{"formula": "CoPt", "sg": "Pm3̄m, #221", "xc": "vdW-DF-C09", "enthalpy of formation [eV/atom]": 0.12, "experiment": "CoPt (P4/mmm): formation enthalpy -25 kJ/mol (thermochemical compilation)"}
{"formula": "Mg₃SiSe", "sg": "P3m1, #156", "xc": "LDA", "volume [Å3/atom]": 21.3}
{"formula": "cadmium gallium oxide spinel", "case": "[110] axis strained uniaxially by -1%", "xc": "LDA", "calculated minimum direct band gap [eV]": 1.534, "experiment": "unstrained CdGa2O4 (Fd-3m): band gap 3.5 eV (powder, diffuse reflectance)"}
{"formula": "Cd3Zn3SSe5", "sg": "P3m1", "xc": "Stillinger-Weber (force field)", "shear modulus (VRH average) [GPa]": 32.42, "VRH Young's modulus [GPa]": 82.97, "elastic constant C11 [GPa]": 114.7, "elastic constant C12 [GPa]": 43.09, "elastic constant C13 [GPa]": 36.19, "elastic constant C33 [GPa]": 105.5}
{"formula": "PbSi₅N₈", "sg": "R3̄m, #166", "case": "biaxially strained by -0.75% in the (0001) plane", "xc": "GGA-PBE", "volume [Å3/atom]": 9.5}
{"formula": "ZrTe₂I₂", "case": "two-dimensional structure", "xc": "r²SCAN", "remark": "without LO-TO splitting", "highest-frequency Γ mode without LO–TO splitting [cm-1]": 235}
{"formula": "CaGa₂", "sg": "P6/mmm, #191", "case": "initial symmetry P6/mmm", "xc": "LDA", "remark": "doubtful: it includes the strain energy of another functional's geometry", "structural energy difference relative to the R3̄m form [meV atom⁻¹]": -171.4}
{"formula": "CuIn₅S₄Se₄", "sg": "Cmm2, #35", "case": "[010] axis strained uniaxially by -4.5%", "xc": "PET-OMat-S+D3(BJ) (machine-learned potential)", "volume [Å3/atom]": 25.2}
{"formula": "InBN₂", "sg": "Amm2, #38", "xc": "r²SCAN+rVV10", "mean density of states in a window of roughly ±0.4 eV centred on EF [states/eV per atom]": 0.252}
{"formula": "Ge₂CdZnO₄", "sg": "Cm, #8", "xc": "r²SCAN", "remark": "doubtful: it includes the strain energy of another functional's geometry", "enthalpy of formation [eV/atom]": -1.20}
{"formula": "Sr3HfTiO7", "sg": "I4mm", "case": "+2% biaxial strain in the (110) plane, other dimensions held", "xc": "GGA-PBEsol", "hole effective mass (harmonic mean over directions) [m0]": 1.439, "E_strained − E_unstrained [meV atom⁻¹]": 10.63, "average of the two in-plane principal stresses (tension taken as positive) [GPa]": 6.237}
{"formula": "Bi₂YAlO₆", "sg": "P4/mmm, #123", "xc": "LAK", "remark": "doubtful: it includes the strain energy of another functional's geometry", "enthalpy of formation [eV/atom]": -2.00}